Calculated properties

Task: estimate the r2SCANh result for TiZn8Ge3Si4P16 (space group I-4, #82).
Answer: total magnetic moment per atom 0.00 μB per atom

Task: estimate the DFT-r2SCAN result for europium dicarbide (space group I4/mmm, #139).
Answer: total magnetic moment per atom 0.00 μB per atom
When it is measured, the saturation moment per atom is 2.333 μB (magnetization).